{"formula": "PdPt₇", "sg": "Fm3̄m", "xc": "GGA-PBEsol", "bulk modulus K [GPa]": 279}
{"formula": "Mo2Ga", "sg": "I4/mmm", "xc": "GGA-PBEsol", "phonon resistivity ρph perpendicular to c at T = 300 K [micro-ohm cm]": 60.05, "300 K lattice-scattering resistivity along c [micro-ohm cm]": 43.96, "electron-phonon coupling constant λ": 1.302, "conduction-electron mean free path at 300 K [nm]": 2.484}
{"formula": "NbNi3", "sg": "Pmmn", "case": "+0.8% biaxial strain in the (010) plane", "xc": "GGA-PBEsol", "calculated electronic band gap [eV]": 0.0}
{"formula": "Zn₂Ca₂SrBaTe₆", "sg": "Amm2", "xc": "GGA-PBEsol", "volume per atom [A^3/atom]": 31}
{"formula": "In₅P₃AsSb", "sg": "R3m", "xc": "r2SCAN+D4", "formation energy per atom [eV atom⁻¹]": -0.3}
{"formula": "chalcopyrite MgSiN₂", "sg": "I4̄2d", "experimental value": "MgSiN2 (Pna21): smallest direct gap 6.35 eV (film, optical transmittance)", "xc": "PBEsol0", "calculated min. direct gap [eV]": 5.585}
{"formula": "Mg₄SiGeO₈", "sg": "F4̄3m", "xc": "r²SCAN", "total (electronic + ionic) dielectric constant": 8}
{"formula": "RuHfK₂O₆", "sg": "Fm3̄m", "case": "lattice parameters set to K₂NbRuO₆ values", "xc": "r²SCAN", "average nearest-neighbor distance [Å]": 2.081, "mean distance between the hafnium site and the 6 closest atoms [Å]": 2.042}
{"formula": "La₂Se₃", "sg": "P3̄m1", "xc": "r2SCAN+D3(BJ)", "volume per atom [A^3/atom]": 30}
{"formula": "W₃V₂N₅", "sg": "P6̄m2", "xc": "GGA-PBEsol", "volume per atom [A^3/atom]": 9}
{"formula": "CuAuAgSbS₄", "sg": "P222", "xc": "GGA-PBEsol", "remark": "doubtful: the gap is so narrow that the bands may be inverted", "hole effective mass (harmonic mean over directions) [m₀]": 0.437}
{"formula": "NiPt₂Nb", "sg": "I4̄m2", "xc": "GGA-PBEsol", "electron-phonon resistivity at 300 K [micro-ohm cm]": 17}